First-principles data

## Ti2GaN (P63/mmc, no. 194)
LDA results
bulk modulus K: 183 GPa
expt.: bulk modulus 189 GPa (powder, synchrotron XRD in a diamond anvil cell to 50 GPa)

## rock salt LaTe
revPBE results
bulk modulus K: 52 GPa
expt.: bulk modulus 60.6 GPa

## smithsonite (ZnCO3) (R-3c)
optB88-vdW, Reuss's bound, as under hydrostatic pressure results
bulk modulus K: 120 GPa
expt.: bulk modulus 124 GPa

## cubic perovskite KNiF3
vdW-DF-cx results
bulk modulus K: 82 GPa
expt.: bulk modulus 85.1 GPa (adiabatic)

## brownmillerite-type Ca2Fe2O5
vdW-DF-cx results
bulk modulus K: 129 GPa

## MnP-type NiSi (Pnma, no. 62)
vdW-DF3-opt2 results
bulk modulus K: 172 GPa
expt.: bulk modulus 165 GPa (powder, 300 K, synchrotron X-ray diffraction in a diamond anvil cell)

## rock salt RbCl
r2SCAN0 results
bulk modulus K: 17 GPa
expt.: bulk modulus 15.6 GPa (ultrasonic)

## B1 LiH
PBE+D3 results
bulk modulus K: 41 GPa
expt.: bulk modulus 32 GPa (polycrystal, 298 K, 7Li isotope, Voigt average of single-crystal constants, ultrasound)